{"compound": "LiBiO3 (lithium bismuthate)", "space_group": "#56", "system": "(0 2 1) surface plane", "method": "r²SCAN", "remark": "may be polar", "E_surf [J/m2]": 1.07}
{"compound": "IrRb8Si45", "space_group": "#115", "method": "r²SCAN", "formation energy per atom [eV atom⁻¹]": -0.04}
{"compound": "rock-salt zirconium(III) nitride", "method": "GGA-PBEsol", "shear modulus G [GPa]": 161, "modulus of elasticity in tension [GPa]": 404, "experiment": "shear modulus 160 GPa, Young's modulus 510 GPa (fcc)"}
{"compound": "ZnMg3O4", "space_group": "#51", "method": "HSE06", "calculated Eg [eV]": 4.41}
{"compound": "Cu3KO4", "space_group": "#65", "method": "r2SCAN+U+rVV10", "atomic volume [A^3/atom]": 13.9}
{"compound": "ZnLu2Se4", "space_group": "#186", "method": "r2SCAN+rVV10", "atomic volume [A^3/atom]": 25.4}
{"compound": "NaCa4GaAs2Te3", "space_group": "P21/c", "system": "(001) surface", "method": "r2SCAN+rVV10", "E_surf [J/m2]": 0.46}
{"compound": "LuGeSe3", "space_group": "#14", "method": "r2SCAN+D4", "interlayer sliding barrier [meV/Å²]": 7.47, "interlayer sliding barrier (at the harder gap if there are two) [meV/Å²]": 7.47}
{"compound": "Ag2Eu2Ca", "space_group": "#65", "method": "r²SCAN", "site magnetic moment (max.) [μB]": 6.92, "magnetisation μ0M [T]": 0.00, "Fermi-level spin polarization magnitude [%]": 0.00, "magnetic energy difference ΔE = E_other − EFM (lowest-energy other order) [meV per magnetic atom]": -11}
{"compound": "Fe4Pt5", "space_group": "I4/mmm", "system": "(301) surface", "method": "learned potential, on a structure that it relaxed and DFT didn't", "MLIP adsorption energy of O (MLIP-relaxed structure, no DFT relaxation) [eV]": 0.11, "ML-potential ΔE_ads(CO) on the ML-relaxed, not DFT-relaxed, structure [eV]": -1.54, "MLIP adsorption energy of O relative to that of CO (MLIP-relaxed structure, no DFT relaxation) [eV]": 1.65}
{"compound": "SrZnO2 (strontium zincate)", "space_group": "#115", "method": "r²SCAN", "density [g/cc]": 5.50, "E_hull (compound itself excluded from the hull) [meV atom⁻¹]": 151, "crystal binding energy relative to isolated atoms [eV atom⁻¹]": 4.41}
{"compound": "Ti3HfMg4N8", "space_group": "#10", "method": "an optimally tuned hybrid with spin-orbit coupling", "calculated Eg [eV]": 1.32}
{"compound": "Cs2TeCl2F4", "space_group": "#15", "method": "HSE06", "calculated Eg [eV]": 4.52}
{"compound": "WO3", "space_group": "P21/c", "method": "r2SCAN+U", "atomic volume [A^3/atom]": 16.6, "experiment": "WO3 (P4/nmm): volume 13.83 Å³/atom (diffraction)"}
{"compound": "GaTi4Ge3Sb3Te", "space_group": "#115", "method": "GGA-PBEsol", "density [g/cc]": 7.29, "E_hull (compound itself excluded from the hull) [meV atom⁻¹]": 12, "total density of states (TDOS) at EF [per eV per atom]": 0.49}
{"compound": "Au2BaO2", "space_group": "#141", "method": "r²SCAN", "atomic volume [A^3/atom]": 19.1}